rhombohedral Se (R-3), at 8 GPa
functional: r2SCAN+D3(BJ)
remark: without LO-TO splitting
highest zone-center phonon: 227 cm-1
experiment: Se (trigonal, P3121) at ambient pressure: highest zone-centre phonon 233 cm⁻¹ (vibrational spectroscopy)

Hf5Si (R32, #155), on the lattice of Ti5Si
functional: r2SCAN
density of states within about 0.2 eV of the Fermi level: 0.627 states/eV per atom

CsRbS (F-43m, #216)
functional: r2SCAN
electron effective mass: 0.36 m_e

Ba2LaO6Ta (R-3, #148), -3% biaxial strain in the (0001) plane
functional: r2SCAN
volume: 16 Å³/atom

AlGa5Sb6 (P31m, #157)
functional: PET-OMat-S+D3(BJ) (machine-learned potential)
formation energy: -0.1 eV/atom

S2Se4TiZr2 (P3m1, #156)
functional: HISS
calculated band gap: 1.0 eV

Cl2Pb2Te (P-3m1, #164)
functional: PBEsol
static dielectric constant: 50

AsLuS2 (Cm, #8)
functional: PBEsol
remark: doubtful
static dielectric constant: 15

Mg6OS3Se2 (P1, #1)
functional: r2SCAN
hole mass (harmonic mean over directions): 1.065 m_e
highest zone-centre vibration of the computed cell: 436.1 cm⁻¹
energy of mixing from Mg3S2Se and Mg3O2Se in the Cc structure: 31.62 meV/atom

Ba3OS4Ti (R3m, #160)
functional: HSE06
volume: 30 Å³/atom

Al2RuTi (F-43m, #216), at 12 GPa
functional: PET-OMat-S (machine-learned potential)
volume: 14 Å³/atom

Bi2O6PbSn (R3, #146)
functional: PBEsol
static dielectric constant: 42

GeSi2 (I-4m2, #119), +1.2% uniaxial strain along [001]
functional: Tersoff (force field)
volume: 21 Å³/atom

AsBa4Br2Cl3 (Imm2, #44)
functional: mTASK
remark: doubtful
hole mass (harmonic mean over directions): 1.457 m_e

AlGaTiV (Pmmm, #47)
functional: HSE06
calculated band gap: 0.0 eV

HLiPd (P4/mmm, #123)
functional: BEEF-vdW
volume: 10 Å³/atom